r²SCAN+rVV10 gives rhombohedral Te₄O₉ [R3̄, #148] a cell length a of 9.314 angstrom and a unit-cell edge length c of 14.43 angstrom. Measurements on it find a = 9.32, c = 14.486 Å (diffraction).
DFT (r2SCAN) predicts that a Cu-on-Ru substitution (Cu_Ru) (next to 1 Co, 4 Ru, 8 Si and 1 W) in tetragonal WRu₃CoSi₅ [P4mm, #99] (1 of 12 replaced) has a cell length a of 2.916 angstrom, a unit-cell edge length c of 14.48 angstrom, an average bond length at the dopant site (14 nearest neighbors) of 2.708 angstrom and a volumetric strain based on volume per atom of 0.143 %.
DFT (r2SCAN) gives an Au-on-Pt substitution (Au_Pt) in rhombohedral Pt₂Cu₂Al [R3̄m, #166] (1 of 14 replaced) a cell length a of 2.733 angstrom, a unit-cell edge length c of 32.14 angstrom, an average bond length at the dopant site (12 nearest neighbors) of 2.777 angstrom and a volumetric strain based on volume per atom of 0.537 %.
DFT (r2SCAN) gives a C-on-S substitution (C_S) (4-fold site) in rhombohedral Mo₃S₄ [R3̄, #148] (1 of 16 replaced) a cell length a of 9.373 angstrom, a unit-cell edge length c of 10.75 angstrom, an average bond length at the dopant site (4 nearest neighbors) of 2.129 angstrom and a volumetric strain based on volume per atom of -0.705 %.
hybrid DFT (HSE06) gives a Si-on-Zn substitution (Si_Zn) in beta-ZnMoO₄ (1 of 4 replaced) a cell length a of 4.644 angstrom, a cell parameter along the b axis of 5.884 angstrom, a unit-cell edge length c of 4.822 angstrom, an average bond length at the dopant site (6 nearest neighbors) of 2.030 angstrom and a volumetric strain based on volume per atom of -0.172 %.
r²SCAN+D3(BJ) gives orthorhombic TaNb₂WS₈ [Imm2, #44] a cell length a of 3.290 angstrom, a cell parameter along the b axis of 24.46 angstrom, a unit-cell edge length c of 5.701 angstrom, a density of 5.841 g/cm3, a mean nearest-neighbour distance of 2.444 angstrom and a mean S–neighbor distance (3 nearest neighbors) of 2.451 angstrom.
DFT (r2SCAN) gives a Mo-on-Hf substitution (Mo_Hf) in hexagonal Hf₂NiAl₃ [P6₃/mmc, #194] (1 of 12 replaced) a cell length a of 5.204 angstrom, a unit-cell edge length c of 8.111 angstrom, an average bond length at the dopant site (16 nearest neighbors) of 3.009 angstrom and a volumetric strain based on volume per atom of -1.323 %.
DFT (r2SCAN) gives Ba2Pt5Si [I4mm] a cell length a of 5.847 angstrom and a unit-cell edge length c of 10.66 angstrom.
hybrid DFT (HSE06) predicts that chalcopyrite CdSiAs₂ [I4̄2d, #122] has a cell length a of 5.912 angstrom, a unit-cell edge length c of 10.94 angstrom, a density of 5.042 g/cm3, a mean nearest-neighbour distance of 2.434 angstrom and a mean As–neighbor distance (4 nearest neighbors) of 2.506 angstrom. Experiment gives it a = 5.884, c = 10.882 Å (chalcopyrite, 298 K) and a density of 5.117 g/cm³ (chalcopyrite, X-ray).
DFT (PBEsol) predicts that Ag2S2O7 [P-1] has a cell length a of 6.854 angstrom, a cell parameter along the b axis of 6.923 angstrom and a unit-cell edge length c of 6.978 angstrom.
DFT (r2SCAN) predicts that tetragonal Mg₅IrPt₄ [P4/mmm, #123] has a cell length a of 3.167 angstrom and a unit-cell edge length c of 15.22 angstrom.
DFT (r2SCAN) predicts that Ir substituting for Zn in zinc-blende ZnS [F-43m] (1 in 16) has a cell length a of 5.389 angstrom, an average bond length at the dopant site (4 nearest neighbors) of 2.359 angstrom and a volumetric strain based on volume per atom of 0.247 %.
DFT (r2SCAN) predicts that a W-on-Ta substitution (W_Ta) (next to 6 Al and 6 Ta) in tetragonal Ta₂Al [I4₁/amd, #141] (1 of 16 replaced) has a cell length a of 3.972 angstrom, a unit-cell edge length c of 25.88 angstrom, an average bond length at the dopant site (12 nearest neighbors) of 2.874 angstrom and a volumetric strain based on volume per atom of -0.614 %.
DFT (r2SCAN) predicts that LaGaTeSe [Pm] has a cell length a of 6.143 angstrom, a cell parameter along the b axis of 4.420 angstrom, a unit-cell edge length c of 8.105 angstrom, a density of 6.265 g/cm3, a mean nearest-neighbour distance of 2.831 angstrom and a lattice parameter β (conventional cell) of 90.45 deg.
DFT (r2SCAN) predicts that a Sn-on-Al substitution (Sn_Al) (site 3 of 7) in trigonal GaAl₇Sb₈ [P3m1, #156] (1 of 21 replaced) has a cell length a of 4.376 angstrom, a unit-cell edge length c of 28.68 angstrom, an average bond length at the dopant site (4 nearest neighbors) of 2.866 angstrom and a volumetric strain based on volume per atom of 1.213 %.
DFT (r2SCAN) gives cubic Ti₂Co₆B [Fm3̄m, #225] (remark: doubtful) a cell length a of 7.290 angstrom.
DFT (r2SCAN) predicts that MoRu4Al3 [I4/mmm] has a cell length a of 4.258 angstrom, a unit-cell edge length c of 12.04 angstrom, a density of 8.842 g/cm3, a mean nearest-neighbour distance of 2.594 angstrom and a shortest interatomic distance of 2.588 angstrom.
hybrid DFT (HSE06) predicts that K2OsO2F4 [C2/m] (remark: doubtful: two programs disagree under PBEsol) has a cell length a of 9.857 angstrom, a cell parameter along the b axis of 6.016 angstrom, a unit-cell edge length c of 4.729 angstrom, a mean nearest-neighbour distance of 2.092 angstrom and a mean K–neighbor distance (12 nearest neighbors) of 2.968 angstrom.
DFT (r2SCAN) predicts that monoclinic Ga₄Al₂AsSb₅ [Cm, #8] has a cell length a of 7.442 angstrom, a cell parameter along the b axis of 4.300 angstrom, a unit-cell edge length c of 21.04 angstrom, a density of 5.014 g/cm3, a mean nearest-neighbour distance of 2.608 angstrom and a mean As–neighbor distance (4 nearest neighbors) of 2.553 angstrom.
r²SCAN+D3(BJ) predicts that trigonal SnPt₄Se₁₀ [P3̄m1, #164] has a cell length a of 3.745 angstrom and a unit-cell edge length c of 27.19 angstrom.
DFT (r2SCAN) gives an Y-on-Mg substitution (Y_Mg) in B8 MgTe (1 of 18 replaced) a cell length a of 4.222 angstrom, a unit-cell edge length c of 6.898 angstrom, an average bond length at the dopant site (6 nearest neighbors) of 3.053 angstrom and a volumetric strain based on volume per atom of 1.415 %.
DFT (r2SCAN) predicts that tetragonal Ba₂IrCuO₆ [I4/m, #87] (remark: not the ground state) has a cell length a of 5.553 angstrom and a unit-cell edge length c of 8.618 angstrom.
r²SCAN+rVV10 gives Bi substituting for Se (site 1 of 4) in NbWSe2Te2 [Cm] (12.5% Bi) a cell length a of 28.53 angstrom, a cell parameter along the b axis of 3.479 angstrom, a unit-cell edge length c of 5.974 angstrom, an average bond length at the dopant site (3 nearest neighbors) of 2.949 angstrom and a volumetric strain based on volume per atom of 0.980 %.
DFT (r2SCAN) gives rhombohedral FeZnO₃ [R3̄, #148] a cell length a of 5.011 angstrom and a unit-cell edge length c of 13.71 angstrom.